| Crystal | Space group | System | Method | Result | experiment |
|---|---|---|---|---|---|
| CoFe4Pt5 | P4/mmm | -2.25% [100] uniaxial strain, lateral dimensions fixed | PET-OMat-S (machine-learned potential) | energy relative to the unstrained cell 12.31 meV/atom; uniaxial stress, positive in tension -14.19 GPa | - |
| perovskite-type rubidium niobate | Amm2 | -2.4% uniaxial strain parallel to [001] | rev-vdW-DF2 | volume 13.7 Å³ per atom | unstrained RbNbO3 (Amm2): volume = 13.63 Å³/atom (300 K, diffraction) |
| NbSi6Ti2 | C222 | - | DFT-PBE | density 4.575 g/cm³; mean distance to the nearest neighbour 2.576 Å; lattice constant a 4.768 Å; lattice constant b 8.231 Å; lattice constant c 6.606 Å; mean distance from the Ti site to its 10 nearest neighbours 2.688 Å | - |
| wurtzite aluminum arsenide | - | +1.5% uniaxial strain parallel to [1-100] | DFT-HSE06 | calculated band gap 2.27 eV | unstrained AlAs (zinc blende, F-43m): band gap = 2.2 eV (300 K) |